Formula & Space group & experiment & Functional & Remark & Mean atomic volume [A^3/atom] \\
\hline
GaCuMg2Se4 & I-42m & - & DFT-r2SCAN & - & 24.0 \\
W2MoMn6 & Fmmm & - & DFT-r2SCAN & doubtful & 14.2 \\
SnCsH2Br & Cm & - & PBEsol+D3 & - & 26.6 \\
ScRhTe & F-43m & - & DFT-r2SCAN & - & 20.6 \\
Ta5NbN6 & Imm2 & - & DFT-PBEsol & - & 11.2 \\
GaAg2BS4 & I-4 & - & DFT-PBEsol & - & 18.3 \\
HgGeS & P3m1 & - & MS0 & - & 24.1 \\
rock-salt gallium telluride & - & GaTe (C2/m): volume = 29.94 Å³/atom (diffraction) & HISS+SOC & - & 25.0 \\